DFT results

Within PET-OMat-S (machine-learned potential), monoclinic ruthenium cobalt nickel germanide Ru$_{2}$CoNiGe$_{4}$ [Cm] is found to have a volume of 14.5 Å³ per atom. tetragonal intermetallic HfTiZnGa [I$\bar{4}$m2] was studied in DFT-LDA, where its density of states within about 0.2 eV of the Fermi level equals 0.809 states/eV per atom and its mean Fermi velocity equals 3.265 10⁵ m/s. Neutral antisite C on the N sublattice (site 1 of 4) in monoclinic Zr$_{3}$Nb$_{2}$CN$_{4}$ [Cm] (30-atom cell) was studied in r2SCAN meta-GGA, where its density of states within about 0.4 eV of the Fermi level equals 0.341 states/eV per atom. A neutral Ba vacancy (next to 3 Ge and 1 Si) in Ba4SiGe [R-3m] (24-atom cell) was studied in r2SCAN meta-GGA, where its mean outward shift of the defect site's first shell of neighbours equals 0.134 Å and its largest shift of a host atom equals 0.315 Å. A neutral Ca vacancy in tetragonal intermetallic Ca$_{2}$Pt$_{4}$GaSn$_{3}$ [P$\bar{4}$m2] (30-atom cell, from the pure elements) was studied in r2SCAN+SOC (remark: doubtful: it includes the strain energy of another functional's geometry), where its defect formation energy equals 3.37 eV. Within r2SCAN+SOC, a neutral Al vacancy in tetragonal intermetallic MgPt$_{9}$Al$_{2}$ [P4/mmm] (48-atom cell, from the pure elements) (remark: doubtful: it includes the strain energy of another functional's geometry) is found to have a defect formation energy of 3.57 eV. As measured, bulk Rb2ZrCl4Br2 (alloy, Fm-3m) has an optical gap of 3.78 eV (optical band gap). Within DFT-LDA, the (101) surface of tetragonal Rb$_{2}$ZrCl$_{4}$Br$_{2}$ [I4/m] (17.9 Å film) is found to have a calculated smallest direct gap of 3.099 eV. A S dopant on a C site in orthorhombic vanadium carbide V$_{3}$C [Cmcm] (1 in 6) was studied in r2SCAN meta-GGA, where its lattice constant a equals 3.008 Å, its lattice constant b equals 8.526 Å, its lattice constant c equals 6.883 Å, its mean distance from the doped site to its 9 nearest neighbours equals 2.343 Å and its change in volume per atom equals 2.910 %. The (101) surface of MgHf2Ir3 [P4/mmm] (9.0 Å film) was studied in HSE06 hybrid DFT, where its work function equals 3.57 eV. Within HSEsol, a Nb dopant on a Ti site in orthorhombic titanium cobalt arsenide TiCoAs [Pnma] (1 in 8) is found to have a density of states within about 0.4 eV of the Fermi level of 0.301 states/eV per atom. Pb substituting for Ge in Mg3Sc3CuGe2 [P31m] (1 in 6) was studied in HSE06 hybrid DFT (remark: doubtful: it includes the strain energy of another functional's geometry), where its substitution energy equals 1.06 eV. Within r2SCAN+rVV10, an Ag dopant on an Ir site in monoclinic intermetallic Ir$_{2}$Ni$_{8}$Zn [C2/m] (1 in 6) (remark: doubtful: it includes the strain energy of another functional's geometry) is found to have a substitution energy of 0.27 eV.